Within r²SCAN, rock-salt RbCl (Fm-3m) is found to have an enthalpy of formation of -2.22 eV atom⁻¹. Experimentally, it has a formation enthalpy of -430.5 kJ/mol (298 K, thermochemical table).
Within LDA, Heusler Ni2MnIn is found to have an enthalpy of formation of 0.00 eV atom⁻¹. Measurements on it find a formation enthalpy of -97.99 kJ/mol (298 K, direct reaction calorimetry).
Within optB86b-vdW, Tl2Te3 (Cc) is found to have an enthalpy of formation of -0.14 eV atom⁻¹. As measured, Tl2Te3 (C2/c) has a formation enthalpy of -90.2 kJ/mol (at 298 K, by electromotive force measurements).
SiS2-type BeBr2 was studied in r2SCAN+D4, where its enthalpy of formation equals -1.15 eV atom⁻¹. In experiments on BeBr2 (Ibam), the formation enthalpy is -88.4 kcal/mol (298 K).
kagome Fe3Sn2 (R-3m) was studied in r2SCAN0, where its enthalpy of formation equals 0.02 eV atom⁻¹.
Within BEEF-vdW, Fe4O5 (Cmcm) is found to have an enthalpy of formation of -1.16 eV atom⁻¹.
NaCl-type YbAs was studied in r2SCAN0, where its enthalpy of formation equals -1.07 eV atom⁻¹. Measurements on it find a formation enthalpy of -61.8 kcal/mol (NaCl structure).
marcasite RuP2 was studied in B3LYP, where its enthalpy of formation equals -0.68 eV atom⁻¹.
perovskite KCuF3 (I4/mcm) was studied in LAK, where its enthalpy of formation equals -2.58 eV atom⁻¹.
Within vdW-DF3-opt2, YGa (Cmcm) is found to have an enthalpy of formation of -0.70 eV atom⁻¹. As measured, it has a formation enthalpy of -140 kJ/mol, or -0.74 eV/atom (powder, high-temperature direct synthesis calorimetry).
Within MS2, BaV2O5(SeO3) (Pnma) is found to have an enthalpy of formation of -2.21 eV atom⁻¹.
C15 MgCu2 was studied in MS2, where its enthalpy of formation equals -0.13 eV atom⁻¹. Experiment gives MgCu2 (Fd-3m) a formation enthalpy of -38.09 kJ/mol, or -0.1316 eV/atom (calorimetry).
Within rev-vdW-DF2, TiRh3 (Pm-3m) is found to have an enthalpy of formation of -0.64 eV atom⁻¹.
α-SrTa2O6 was studied in PBE+D3, where its enthalpy of formation equals -3.06 eV atom⁻¹.
Within BEEF-vdW, Cs2Cd3Te4 (Ibam) is found to have an enthalpy of formation of -0.75 eV atom⁻¹.
C15 LaRu2 was studied in r²SCAN, where its enthalpy of formation equals -0.10 eV atom⁻¹.